DFT results

| Compound | Space group | System | measured | Method | Result |
|---|---|---|---|---|---|
| Sc2H2FBr3 | #156 | - | - | evGW@r2SCAN | calculated Eg 5.80 eV |
| Pd3NiSn2Sb6 | R-3 | +1% biaxial strain in the (10-10) plane | - | PET-MAD-S 1.6 (machine-learned potential) | strain energy Es 1.545 meV per atom; average in-plane stress (tensile positive) 1.072 GPa |
| U4Ir4TlIn | #83 | (001) biaxial strain, ε = +2.25% | - | PBEsol | net magnetic moment μ 0.31 Bohr magnetons per atom |
| Co6LiZnGa4 | I4/mmm | +1% biaxial strain in the (100) plane | - | LDA | density of states within about 0.4 eV of the Fermi energy 0.947 states/eV per atom |
| SiO2 | #40 | - | SiO2 (P42/mnm): optical gap 8.75 eV (single crystal, 290 K, optical absorption threshold) | HSE06 | calculated lowest direct bandgap 7.477 eV |
| Y4CdAuZn2 | Pmm2 | +1.5% biaxial strain in the (100) plane | - | r2SCAN | average volume per atom 23.9 Å3/atom |
| SnGe2O6 | P-31m | - | - | rigid-ion Morse (force field) | incompressibility 238 GPa |
| ZrVNi2Si4 | #99 | - | - | HSE06 | net magnetic moment μ 0.18 Bohr magnetons per atom |